Computed values

With DFT (r2SCAN), we obtain for TiW7 (P4/mmm) a volume of 16 Å³/atom.
With DFT (r2SCAN), we obtain for Lu<sub>4</sub>HfN<sub>4</sub> (I4/m, tetragonal) a volume of 14 Å³/atom.
With DFT (r2SCAN), we obtain for Mg<sub>2</sub>GaSbO<sub>6</sub> (R3, rhombohedral) a volume of 10 Å³/atom.
Calculations on ZnGaPS (R3m, rhombohedral) with r2SCANh yield a volume of 20 Å³/atom.
Calculations on Hf<sub>3</sub>SiC<sub>2</sub> (P6<sub>3</sub>/mmc, hexagonal) with DFT (r2SCAN) yield a volume of 15 Å³/atom.
Calculations on Cu<sub>2</sub>MgIn<sub>2</sub>S<sub>5</sub> (C2, monoclinic) with hybrid DFT (HSE06) yield a volume of 22 Å³/atom.
With DFT (r2SCAN), we obtain for FeSn<sub>4</sub> (P4/mmm, tetragonal) a volume of 24 Å³/atom.
With DFT (r2SCAN), we obtain for TlSb (C2/m, monoclinic) a volume of 33 Å³/atom. When TlSb (Pm-3m) is measured, the volume is 28.76 Å³/atom (diffraction).